Simulation summary

formula  space group  case  experimental value  theory  remark  result
AgCdF3  Pm-3m  -  -  DFT (PBEsol)  -  cell volume per atom 16.1 Å³ per atom
Ni<sub>15</sub>CoFe<sub>4</sub>  P4/mmm  -  -  vdW-DF2  -  average DOS within approximately ±0.4 eV of the Fermi level 1.071 states/eV per atom; spin polarisation in the vicinity of the Fermi level -64.48 %; maximum local spin moment 2.769 μ_B
NbIrCoAl  P42/mmc  -  -  DFT-LDA  -  calculated band gap 0.00 eV
PbAuY  P6<sub>3</sub>/mmc  -  -  DFT (PBEsol)  -  C33 78.23 GPa; C44 33.87 GPa; Voigt-Reuss-Hill Poisson ratio ν<sub>VRH</sub> 0.337; polycrystalline longitudinal sound velocity 3.179 km/s; S-wave velocity of the polycrystalline material 1.575 km/s; Θ<sub>D</sub> (elastic) 183.8 K
InPdSr  Pnma  -  -  SevenNet-l3i5 (machine-learned potential)  -  K<sub>0</sub> 50 GPa
W<sub>3</sub>VS<sub>3</sub>Se<sub>5</sub>  P3m1  -  -  r2SCAN+D3(BJ)  -  average DOS within approximately ±0.4 eV of the Fermi level 0.090 states/eV per atom; spin polarisation in the vicinity of the Fermi level -36.74 %; maximum local spin moment 1.067 μ_B
Zn<sub>3</sub>Mg<sub>2</sub>S<sub>4</sub>Te  R3m  -  -  DFT (PBEsol)  -  median optical transition energy E<sub>med</sub> 5.640 eV
Ni<sub>2</sub>PtAl<sub>5</sub>  I4/mmm  -  -  r2SCAN meta-GGA  -  C33 197.0 GPa; C44 81.08 GPa; Voigt-Reuss-Hill Poisson ratio ν<sub>VRH</sub> 0.310; polycrystalline longitudinal sound velocity 6.014 km/s; S-wave velocity of the polycrystalline material 3.158 km/s; Θ<sub>D</sub> (elastic) 444.2 K
SiSn  P3m1  -  -  r2SCAN meta-GGA  -  CBM effective mass 0.14 m_e
C<sub>2</sub>Cl<sub>6</sub>Se  P2<sub>1</sub>/m  under an applied pressure of 3 GPa  -  HSE06+D3(BJ)  -  calculated direct gap E<sub>g</sub>,dir 2.442 eV
Ga<sub>3</sub>Al<sub>3</sub>P<sub>2</sub>As<sub>4</sub>  P3m1  -  -  DFT (PBEsol)  -  cell volume per atom 21.9 Å³ per atom
MgTi2C  R-3m  -  -  revTPSS  -  average DOS within approximately ±0.2 eV of the Fermi level 0.565 states/eV per atom; average band velocity magnitude at E<sub>F</sub> 2.616 10⁵ m/s
D019 Co<sub>3</sub>W  -  -  volume 11.69 Å³/atom (diffraction)  HSEsol  doubtful  cell volume per atom 11.2 Å³ per atom
CuPdPtRu  F-43m  -  -  DFT (PBEsol)  -  average DOS within approximately ±0.2 eV of the Fermi level 1.236 states/eV per atom; average band velocity magnitude at E<sub>F</sub> 2.325 10⁵ m/s; spin polarisation in the vicinity of the Fermi level -19.40 %; maximum local spin moment 1.341 μ_B
Ga<sub>2</sub>ZnBa  Cmcm  -  -  DFT (PBEsol)  without LO-TO splitting  top zone-centre optical mode 204 cm⁻¹
Pt<sub>2</sub>Zr<sub>2</sub>Se<sub>5</sub>Te<sub>3</sub>  Pm  -  -  HSE06 hybrid DFT  -  calculated band gap 0.00 eV
H<sub>3</sub>Se<sub>2</sub>  P1  -  -  r2SCAN+D3(BJ)  -  lowest zone-centre optic mode frequency (negative when imaginary) 48.98 cm⁻¹
Al<sub>5</sub>Ni<sub>2</sub>Ta  I4/mmm  under an applied pressure of 6 GPa  -  PET-OMAD-S (machine-learned potential)  -  polycrystalline shear modulus in the Voigt-Reuss-Hill approximation 77.90 GPa; Young's modulus (Voigt–Reuss–Hill average) 201.9 GPa; C11 266.6 GPa; C12 87.02 GPa; C13 144.5 GPa; C33 196.9 GPa
Cd<sub>7</sub>S<sub>5</sub>SeTe  R3m  -  -  MACE-MPA-0 (machine-learned potential)  -  C44 26.31 GPa; Voigt-Reuss-Hill Poisson ratio ν<sub>VRH</sub> 0.326; polycrystalline longitudinal sound velocity 3.914 km/s; S-wave velocity of the polycrystalline material 1.990 km/s; Θ<sub>D</sub> (elastic) 235.9 K
Ni<sub>5</sub>Mo  P-62m  under an applied pressure of 10 GPa  -  DFT (PBEsol)  -  average DOS within approximately ±0.2 eV of the Fermi level 1.095 states/eV per atom
SiCl<sub>2</sub>F<sub>3</sub>I  Cmce  under an applied pressure of 2 GPa  -  PET-MAD-S 1.6+D3(BJ) (machine-learned potential)  -  cell volume per atom 20.0 Å³ per atom
RuSnPb  Ima2  -  -  v2-sregTM  -  average DOS within approximately ±0.2 eV of the Fermi level 0.738 states/eV per atom
AuPdSi<sub>4</sub>  P4/mmm  -  -  PET-OMat-S (machine-learned potential)  doubtful: the cell is unstable against strain in DFT  K<sub>0</sub> 125 GPa
Ti<sub>4</sub>CN  Cmmm  at the lattice parameters of Hf<sub>4</sub>CN  -  DFT (PBEsol)  -  average DOS within approximately ±0.2 eV of the Fermi level 0.734 states/eV per atom